Computed values

With GGA-PBEsol, we obtain for CdHg4Se2Te3 (I-4m2) (remark: without LO-TO splitting) a highest zone-center phonon of 157 cm⁻¹.
Calculations on BeHg3Se3Te (Amm2) with MACE-MPA-0+D3(BJ) (machine-learned potential) (remark: without LO-TO splitting) yield a highest zone-center phonon of 396 cm⁻¹.
With GGA-PBEsol, we obtain for Mn2FeIr2CoGa2 (P-4m2) (remark: without LO-TO splitting) a highest zone-center phonon of 278 cm⁻¹.
With PET-MAD-S 1.6 (machine-learned potential), we obtain for Al3B2P3As2 (R3m) (remark: without LO-TO splitting) a highest zone-center phonon of 730 cm⁻¹.
With GGA-PBEsol, we obtain for MnIr2Zn (P4/mmm) (remark: not the ground state; without LO-TO splitting) a highest zone-center phonon of 285 cm⁻¹.
Calculations on Ta2W2Co (I4/mmm) with GGA-PBEsol (remark: not the ground state; without LO-TO splitting) yield a highest zone-center phonon of 207 cm⁻¹.
With LDA, we obtain for RbRhSe2 (R-3m) (remark: without LO-TO splitting) a highest zone-center phonon of 242 cm⁻¹.
With MACE-MPA-0 (machine-learned potential), we obtain for Sc3Pd2Ag (P4/mmm) (remark: without LO-TO splitting) a highest zone-center phonon of 192 cm⁻¹.
With GGA-PBEsol, we obtain for Rh2B3 (P6_3/mmc) (remark: without LO-TO splitting) a highest zone-center phonon of 647 cm⁻¹.
With PET-OMAD-S (machine-learned potential), we obtain for In2AlP2As (P3m1) (remark: without LO-TO splitting) a highest zone-center phonon of 429 cm⁻¹.
With PET-MAD-S 1.6+D3(BJ) (machine-learned potential), we obtain for C12H12S4 (P21/c) (at 1 GPa) (remark: without LO-TO splitting) a highest zone-center phonon of 3112 cm⁻¹.
Calculations on C9H5F3MoO3 (P1) (at 2 GPa) with PET-OMat-S+D3(BJ) (machine-learned potential) (remark: without LO-TO splitting) yield a highest zone-center phonon of 3226 cm⁻¹. Measurements on C9H5F3MoO3 (P1) at ambient pressure find a highest zone-centre phonon of 3126 cm⁻¹ (ATR infrared spectroscopy).